[r²SCAN+U+rVV10] Cs2FeAuCl6 (space group #139): bulk modulus K = 26 GPa
[r²SCAN] CoNiPd6Si4 (space group P-62m): bulk modulus K = 182 GPa
[r²SCAN+rVV10] Cr4SeS5 (space group #1): bulk modulus K = 75 GPa
[r²SCAN] Ta5AuC4 (space group P63/mmc): bulk modulus K = 280 GPa
[r²SCAN+rVV10] Sc7Zr3S12 (space group #147): bulk modulus K = 93 GPa
[r²SCAN] Y3InN4 (space group Cmmm): bulk modulus K = 169 GPa
[r²SCAN] Gd3YHf3O11 (space group #1): bulk modulus K = 152 GPa
[r²SCAN] CeY2Fe9 (space group #166): bulk modulus K = 104 GPa
[r²SCAN] IrTeO6 (space group #148): bulk modulus K = 113 GPa
[r²SCAN+U] AgMnVSe4 (space group #74): bulk modulus K = 62 GPa
[r²SCAN+rVV10] MgSn24S53 (space group #8): bulk modulus K = 27 GPa
[r²SCAN] Y3ZrP4 (space group R-3m): bulk modulus K = 102 GPa
[r²SCAN] cotunnite-type ZrO2 (space group Pnma): bulk modulus K = 240 GPa; vs lab value: bulk modulus 316 GPa (OII)
[r²SCAN] CaNiMn4N4 (space group #11): bulk modulus K = 114 GPa
[r²SCAN] LiHo3S4 (space group Pm-3m): bulk modulus K = 94 GPa
[r²SCAN] Ca2SiO4 (space group Pc): bulk modulus K = 41 GPa; vs lab value: Ca2SiO4 (P21/c): bulk modulus 103 GPa (powder)
[r²SCAN] NaZnP (space group #194): bulk modulus K = 46 GPa
[r²SCAN] MgVSiO4 (space group #63): bulk modulus K = 154 GPa
[r²SCAN] La4CuMn3P3O4Te (space group #129): bulk modulus K = 78 GPa
[r²SCAN+rVV10] CsTiF5 (space group #62): bulk modulus K = 24 GPa
[r²SCAN] Be3WN4 (space group #31): bulk modulus K = 192 GPa
[r²SCAN] Co12Pd4N3 (space group #139): bulk modulus K = 208 GPa
[r²SCAN+U+rVV10] Pb4Fe3ScO4(BO3)4 (space group #14): bulk modulus K = 79 GPa
[r²SCAN] LaMnCo8Si4 (space group #140): bulk modulus K = 185 GPa
[r²SCAN] monoclinic Cr3Te4: bulk modulus K = 53 GPa; vs lab value: bulk modulus 43 GPa (powder, synchrotron XRD in diamond anvil cell to 30 GPa)
[r²SCAN] V6InSn (space group Pmma): bulk modulus K = 118 GPa
[r²SCAN+rVV10] CaPb2SnTe2Se2 (space group #123): bulk modulus K = 49 GPa
[r²SCAN] KTa36W4Te10 (space group #87), nonmagnetic calculation: bulk modulus K = 42 GPa
[r²SCAN] Ti2Nb3Te4 (space group #12): bulk modulus K = 78 GPa
[r²SCAN] Hf2Fe17 (space group #194): bulk modulus K = 158 GPa
[r²SCAN] Mo2B2O9 (space group #6): bulk modulus K = 28 GPa
[r²SCAN] Ba3MoTc2O9 (space group #194): bulk modulus K = 145 GPa